Calculated properties

[PET-OMAD-S (machine-learned potential)] monoclinic ordered Ge₀.₆Sn₀.₄S₀.₆Te₀.₄ (Cm) (remark: without LO-TO splitting): highest zone-center phonon frequency = 239 cm-1
[PBE0-1/3+SOC] trigonal ordered Cd₀.₅Hg₀.₅S₀.₂₅Te₀.₇₅ (P3m1), +1% biaxial strain in the (0001) plane: calculated band gap = 1.09 eV
[DFT (LDA)] tetragonal Sr₄CdS₅ (I4/m): calculated smallest direct gap = 1.953 eV
[r²SCAN+rVV10] NiRhAl2 (Imm2) (remark: doubtful: it includes the strain energy of another functional's geometry): formation energy = -0.65 eV/atom
[r²SCAN+SOC] cubic UNi₄Zn (F-43m), +2.4% biaxial strain in the (001) plane: density of states within about 0.2 eV of the Fermi level = 1.264 states/eV per atom, energy relative to the unstrained cell = 10.45 meV/atom, mean in-plane stress, positive in tension = 5.085 GPa
[r²SCAN+rVV10] trigonal AuPd₂SnBi (P3m1): volume = 22.7 Å³/atom
[DFT (r2SCAN)] NbSi2O6 (P-31m): formation energy = -2.81 eV/atom
[DFT (PBEsol)] Hg2SeTe (I212121): volume = 31.7 Å³/atom
[PBEsol+SOC] Heusler TaCo₂Al, -1% biaxial strain in the (001) plane: density of states within about 0.2 eV of the Fermi level = 0.506 states/eV per atom, largest spin moment on one atom = 0.940 μB, largest orbital moment on one atom, in size = 0.052 μB; vs experimental value: unstrained TaCo2Al (Fm-3m): ordered moment 0.75 μB (for Co)
[DFT (r2SCAN)] A15 Ta₃Sn, at 4 GPa: density of states within about 0.2 eV of the Fermi level = 1.056 states/eV per atom
[DFT (r2SCAN)] monoclinic TlTaO₄ (P2/c): formation energy = -2.18 eV/atom
[DFT (r2SCAN)] orthorhombic AlNb₃ (Immm): density = 7.216 g/cm³, mean distance to the nearest neighbour = 2.786 Å, lattice constant a = 3.525 Å, lattice constant b = 4.543 Å, lattice constant c = 8.787 Å, mean distance from the Nb site to its first shell of neighbours = 2.985 Å; vs experimental value: AlNb3 (Pm-3n): density 7.29 g/cm³
[DFT (PBEsol)] monoclinic RbKTe₅ (Cm): density = 4.935 g/cm³, mean distance to the nearest neighbour = 3.107 Å, lattice constant a = 11.14 Å, lattice constant b = 8.992 Å, lattice constant c = 5.807 Å, β of the conventional cell = 118.1 °
[DD-r²SCANH] triclinic C₁₄H₁₆Cl₂N₂O₆ (P-1), +2.4% biaxial strain in the (100) plane: calculated smallest direct gap = 4.181 eV
[DFT (r2SCAN)] triclinic AgInP₂SeS₅ (P1): hole mass (harmonic mean over directions) = 1.037 m_e
[DFT (LDA)] PbCrF6 (Fm-3m): calculated band gap = 0.00 eV